First-principles data

Crystal & Space group & Case & Method & Remark & Result & experiment \\
\hline
CdI2-type MgI$_{2}$ & - & - & r²SCAN+rVV10 & - & binding energy per atom relative to free atoms 2.80 eV atom⁻¹ & cohesive energy = 174.3 kcal/mol (298 K) \\
CaFe$_{4}$Sb$_{12}$ skutterudite & - & - & PBE+U & in its own antiferromagnetic order & magnetization M 0.00 Bohr magnetons per atom & - \\
orthorhombic Mn$_{2}$SiO$_{4}$ & Pnma, No. 62 & - & HSE06 & - & volume 11.6 Å3/atom & volume = 11.62 Å³/atom (diffraction) \\
δ-Ni$_{2}$Si & - & - & PBE & - & C33 324 GPa; C44 52.6 GPa; C66 66.3 GPa & - \\
rutile-type FeF$_{2}$ & - & - & r²SCAN+rVV10 & in its own antiferromagnetic order & magnetization M 0.00 Bohr magnetons per atom & FeF2 (amorphous): saturation moment per atom = 1.3 μB (film, approximate; saturated at high field, below 21 K, magnetization) \\
B2 RhAl & - & - & revTPSS & - & lattice constant a 2.975 Å & a = 2.98 Å (CsCl type) \\
monoclinic KSi$_{2}$P$_{3}$ & C2/c, No. 15 & - & SCAN & - & lattice constant a 10.154 Å; b-axis lattice constant 10.154 Å; lattice parameter c 21.060 Å; lattice angle β 97.00 ° & - \\
tetragonal LiLuF$_{4}$ & - & - & PBE & - & formation energy per atom -3.69 eV atom⁻¹ & - \\
monoclinic Cs$_{2}$SnP$_{2}$Se$_{6}$ & P2$_{1}$/c, No. 14 & - & r2SCAN & - & lattice constant a 10.240 Å; b-axis lattice constant 13.059 Å; lattice parameter c 11.441 Å; lattice angle β 94.37 ° & - \\
monoclinic NaAsS$_{2}$ & P2$_{1}$/c, No. 14 & using the r²SCAN-relaxed structure & r²SCAN with independent particles and HSE06's gap, where absorption reaches 1 per μm & - & calculated optical gap 2.23 eV & band gap = 2.23 eV \\
PtTe & R-3m & - & rVV10 & - & formation energy per atom -0.29 eV atom⁻¹ & - \\
orthorhombic CaTa$_{2}$O$_{6}$ & - & - & HSE06+D3 & - & static dielectric constant κ 34.9 & CaTa2O6 (phase not stated): static permittivity = 21.2 (ceramic, microwave frequency) \\
C15 GdIr$_{2}$ & - & - & optB88-vdW & - & lattice constant a 7.610 Å & a = 7.55 Å (diffraction) \\
tetragonal CaWO$_{4}$ & I4$_{1}$/a, No. 88 & - & AM05 & - & lattice constant a 5.246 Å; lattice parameter c 11.333 Å & a = 5.24, c = 11.38 Å (scheelite) \\
Sr(OH)2 & Pnma & on the r2SCAN structure & AFQMC & - & binding energy per atom relative to free atoms 4.36 eV atom⁻¹ & - \\
hexagonal IrSi$_{3}$ & P6$_{3}$mc, No. 186 & - & HSEsol & - & lattice constant a 4.703 Å; lattice parameter c 6.254 Å & a = 4.35, c = 6.63 Å (hexagonal) \\
HoMnO3 & P63cm & - & HSE06 & 4f levels left out & calculated band gap 2.66 eV & optical gap = 1.35 eV (powder, absorption edge) \\
tetragonal TlInTe$_{2}$ & I4/mcm, No. 140 & - & B3LYP & - & volume 38.0 Å3/atom & volume = 32.38 Å³/atom (diffraction) \\
orthorhombic MnGeO$_{3}$ & Pbca, No. 61 & - & revPBE & - & lattice constant a 5.602 Å; b-axis lattice constant 19.680 Å; lattice parameter c 9.588 Å & a = 5.477, b = 19.267, c = 9.248 Å (diffraction, on the paper's own axes) \\
rock-salt CsF & Fm$\bar{3}$m, No. 225 & - & PBEsol & - & C33 48.5 GPa; C44 7.7 GPa; C66 7.7 GPa & C44 = 8 GPa (rocksalt, 298 K, room-temperature data) \\
α-Ti & P63/mmc & - & r²SCANh & - & T$_{Debye}$ 487 K & Debye temperature = 425 K (hcp, calorimetric, low-temperature limit, critically evaluated) \\
scheelite-type CaMoO4 & I41/a & - & LDA & - & aggregate shear modulus 38.1 GPa; polycrystalline Young's modulus E 101 GPa; aggregate Poisson's ratio 0.323; C11 166 GPa; C12 81.2 GPa; C13 55.6 GPa & shear modulus = 40 GPa, Young's modulus = 103 GPa, Poisson's ratio = 0.29, C11 = 144.7 GPa (single crystal), C12 = 66.4 GPa (tetragonal, single crystal, 298 K), C13 = 47 GPa (powellite, single crystal, 298 K) \\
cubic HgTe & F$\bar{4}$3m, No. 216 & - & MS2 & without LO-TO splitting & highest Γ-point phonon frequency 107 cm^-1 & HgTe (zinc blende, F-43m): highest zone-centre phonon = 116 cm⁻¹ (film, 1.5 K, resonant Raman scattering) \\
Ba2YInTe5 & Cmc21 & - & PBE+D3 & - & volume 35.2 Å3/atom & volume = 35.49 Å³/atom (153 K, diffraction) \\
rock-salt HfC & Fm$\bar{3}$m, No. 225 & - & RPBE & - & volume 12.8 Å3/atom & - \\
C15 HfCo2 & Fd-3m & - & BLYP & - & lattice constant a 6.964 Å & a = 6.898 Å (diffraction) \\
CsCl-type ZrIr & - & - & SCAN & - & volume 17.6 Å3/atom & volume = 18.26 Å³/atom (diffraction) \\
spinel Er$_{2}$CdS$_{4}$ & - & - & optB86b-vdW & - & formation energy per atom -1.75 eV atom⁻¹ & - \\
cubic AlSb & F$\bar{4}$3m, No. 216 & - & r2SCAN & - & zone-centre transverse optical phonon frequency 314 cm^-1 & zone-centre TO phonon = 318.7 cm⁻¹ (cubic, 298 K, Raman scattering) \\
orthorhombic BaMgF$_{4}$ & Cmc2$_{1}$, No. 36 & - & vdW-DF-cx & - & formation energy per atom -3.80 eV atom⁻¹ & - \\
euclase (BeAlSiO$_{4}$(OH)) & - & - & revTPSS & - & aggregate shear modulus 93.3 GPa; polycrystalline Young's modulus E 231 GPa; aggregate Poisson's ratio 0.237; C11 276 GPa; C12 81.2 GPa; C13 97.3 GPa & - \\
fluorite-type SrCl$_{2}$ & - & - & HSEsol & - & aggregate shear modulus 15.8 GPa; polycrystalline Young's modulus E 41.8 GPa; aggregate Poisson's ratio 0.321; C11 75.6 GPa; C12 20.8 GPa; C13 20.8 GPa & shear modulus = 14.34 GPa (fluorite, 300 K, Hill average of single-crystal constants, pulse ultrasonic elastic constants), Poisson's ratio = 0.327 (fluorite, single crystal, 298 K, isotropic Hill average from single-crystal elastic constants, Brillouin scattering), C11 = 70.2 GPa (195 K, ultrasonic pulse echo), C12 = 16.4 GPa \\